With HSE06 hybrid DFT, we obtain for monoclinic ordered Sn₀.₂₅Ge₀.₇₅Te (010) in Cm (slab thickness = 6.3 Å) a calculated bandgap of 0.65 eV.
With HSEsol, we obtain for rocksalt strontium telluride (110) in Fm3̄m (slab thickness = 11.7 Å) a calculated bandgap of 2.07 eV. When bulk SrTe (Fm-3m) is measured, the smallest direct gap is 3.6 eV (optical spectroscopy).